DFT results

We ran DD-PBE0 on IrSCl in P3m1, #156 and found that its calculated band gap is 2.40 eV.
When SiO₂ in P-3m1, #164 is calculated with vdW-DF3-opt2, the calculated band gap is 5.98 eV. When SiO2 (phase not stated) is measured, the band gap is 9.0 eV (indirect).
When gamma-Ge₃N₄ in Fd-3m, #227 is calculated with WC, the calculated band gap is 2.13 eV.
When TiCoAgCu in P4mm, #99 (at p = 8 GPa) is calculated with HSEsol, the calculated band gap is 0.00 eV.
When Cu in Fm-3m, #225 (under uniaxial strain of +2% in the [110] direction) is calculated with optB86b-vdW, the calculated band gap is 0.00 eV. When unstrained Cu (Fm-3m) is measured, the band gap is 0 eV (a metal, no gap).
When TaSb₂ in I4/mmm, #139 (with the lattice vectors of HfSb₂) is calculated with DFT-HSE06, the calculated band gap is 0.00 eV. In experiments on unstrained TaSb2 (C2/m), the band gap is 0 eV (a metal, no gap).
We ran HISS on ordered In₀.₅Ga₀.₅Sb in Cm, #8 and found that its calculated band gap is 0.65 eV. Experimentally, In0.5Ga0.5Sb (alloy, F-43m) has a band gap of 0.34 eV.
When scheelite-type BaWO₄ in I4₁/a, #88 (at p = 6 GPa) is calculated with DFT-PBEsol, the calculated band gap is 4.66 eV.
When SO₃ in P2₁/c, #14 (+3% shear deformation between [001] and [010]) is calculated with DD-RSH-CAM, the calculated band gap is 10.91 eV.
When CoNi₃F₄Br₄ in Cm, #8 is calculated with PBEsol+DMFT (remark: not the ground state), the calculated band gap is 5.03 eV.
When K2Ag2TiSe4 in C222 is calculated with DFT-PBEsol, the calculated band gap is 1.32 eV.
We ran DFT-HSE06 on Ca₂RhCuGa in Imm2, #44 (at p = 0.5 GPa) and found that its calculated band gap is 0.00 eV.
When Hf₃ZrCN₃ in I4mm, #107 (with the lattice vectors of Hf₃TiCN₃) is calculated with DFT-r2SCAN, the calculated band gap is 0.00 eV.
When TiRh₂ in Cmmm, #65 (+1% equibiaxial strain in (001)) is calculated with BEEF-vdW, the calculated band gap is 0.00 eV.
When Sn₂Ge₅C in Cmm2, #35 is calculated with DFT-HSE06, the calculated band gap is 0.00 eV.
When Cu₂CoCrO₄ in C2/m, #12 (-2.4% equibiaxial strain in (001)) is calculated with HISS, the calculated band gap is 3.48 eV.
We ran revM06 on LaYO3 in P-3m1 (at 2.5 GPa) and found that its calculated band gap is 7.29 eV.
We ran DFT-HSE06 on RbMg₄Sb₃ in R-3m, #166 and found that its calculated band gap is 1.17 eV.
When InBr₂I in P6₃/mmc, #194 is calculated with DFT-HSE06, the calculated band gap is 2.24 eV.
We ran HSE12 on ordered Sc₂CS₀.₅Se₀.₅ in P-6m2, #187 (remark: doubtful) and found that its calculated band gap is 0.35 eV.
When Be₂Zn₃Se₄Te in R3m, #160 (biaxially strained by -3% in the (11-20) plane, cell otherwise fixed) is calculated with DFT-r2SCAN, the calculated band gap is 2.26 eV.
When BaCuZnAs₂ in I-4m2, #119 is calculated with rSCAN, the calculated band gap is 0.00 eV.
When ordered SrS₀.₂₅Se₀.₇₅ in P4/mmm, #123 is calculated with DFT-HSE06, the calculated band gap is 3.14 eV.
We ran HISS+SOC on ordered CdS₀.₄Se₀.₆ in R-3m, #166 and found that its calculated band gap is 0.72 eV.